crystal; space group; experiment; functional; result
Ti₆C₃O₂; C2/m, #12; -; DFT (r2SCAN); resistivity ρ at 300 K 29.1 μΩ·cm
(1 1 2) NbPdSi surface; Pnma, #62; -; DFT (r2SCAN); work function 4.70 eV
Sr₃GaN₃; P6₃/m, #176; -; DD-r2SCANH with spin-orbit coupling; calculated band gap 1.79 eV
(101̄0) Ta₂Nb₃Mo₂ surface; R3̄m, #166; -; DFT (r2SCAN); surface formation energy 2.91 J/m2
CaFe2O4-type BaHo₂O₄; -; -; DFT (r2SCAN); bulk modulus K 130 GPa
(3 1 2) In₂Ga surface; I4/mcm, #140; -; r2SCAN+rVV10; surface formation energy 0.57 J/m2
zinc-blende MgTe; -; band gap = 3.6 eV, band gap = 3.4 eV (zincblende, direct, low temperature); hybrid DFT (HSE06); "calculated minimum direct energy gap 3.33 eV; calculated electronic band gap E_g with SOC included 3.04 eV"
Sr₃In₂Ge; Cmcm, #63; -; r2SCAN+rVV10; "shear modulus 24 GPa; E 58 GPa"